Computed values

compound  space group  system  functional  remark  calculated band gap [eV]  measured
C6H2B2Cl2O4  P-1  -  HSE06+D3(BJ)  -  4.53  -
Rb2K2AgAuP2  Pm  +1.5% biaxial strain in the (010) plane, other dimensions held  r2SCAN  -  1.31  -
Fe2MnNi  P4/mmm  +1.6% biaxial strain in the (001) plane  vdW-DF-cx  doubtful  0.00  -
Co2OS  I-42d  -  HSE06  not the ground state; doubtful  0.00  -
Ag2GeO3  Imm2  -  PBEsol  -  0.00  Ag2GeO3 (phase not stated): band gap = 1.8 eV
MgCdZn4O6  P3  +3% biaxial strain in the (0001) plane  GW (G0W0@r2SCAN)  -  2.50  -
AgAlTe2  Fdd2  -  HSE12  -  2.35  AgAlTe2 (I-42d): band gap = 2.3 eV
BiCuO2  P21/m  -  LDA  -  0.87  -
HgPbSeTe  R3m  -  r2SCAN  -  0.22  -
Cl  P21/c  -  GW (G0W0@PBE)  -  4.66  -
NbSiC2  P63mc  -  LDA  -  0.00  -
Al2Cu2HgS5  Cc  -  revPBE0  -  2.14  -
As2BaO8Ti  P-3  +3% biaxial strain in the (0001) plane  ωB97X  -  9.57  -
Ag3BiSe4  P-43m  -  HSE03  -  0.00  -
O5Pt2Y2  P42/m  -  HSE06  -  3.40  -
S3Ti2  R-3c  on the lattice of V2S3  HSE06  -  0.00  -
CsCl-type RhTi  -  -  LDA  -  0.00  RhTi (phase not stated): band gap = 0 eV (a metal, no gap)
MnU2  P6/mmm  -  MS1  -  0.00  -
Co2Ga4IrPd  R-3m  -  LDA  -  0.00  -
Fe5PdPt4  Pmmm  at 12 GPa  PBEsol+SOC  -  0.00  -
F2Ni  Pa-3  on the lattice of PdF2  evGW0@r2SCAN  -  6.45  unstrained F2Ni (P42/mnm): band gap = 9.0 eV
Mo3WO12  Cm  +3% biaxial strain in the (001) plane, other dimensions held  SOGGA11  -  2.23  -
Ag6SeO6  R-3  +2% biaxial strain in the (11-20) plane  v2-sregTM  doubtful: the gap is so narrow that the bands may be crossed or inverted  0.06  -
Al3Co4Si  P4/mmm  at 5 GPa  LDA  -  0.00  -
C18H10Cl2  P-1  at 2 GPa  TASK  -  1.30  -
Ag3AsSe3  R3c  +1.5% biaxial strain in the (0001) plane  HSE06@PBE  -  1.53  -
Al3AsSb2  Cmcm  +2.4% uniaxial strain along [001], other dimensions held  r2SCAN  -  0.00  -
Be3MgSe4  P-43m  -  B1WC  -  3.57  -
C26H12Cl4GaTe14  P21/m  -  HSE12s  -  0.00  -
LaNbO6SrZn  P1  -  HSE06  -  4.96  -
CdCu2GeTe4  I-4  on the lattice of Cu2ZnGeTe4  HSE06  -  0.52  -
NbTa5Mo6  Immm  +3.6% shear strain between [001] and [010]  HSE06  -  0.00  -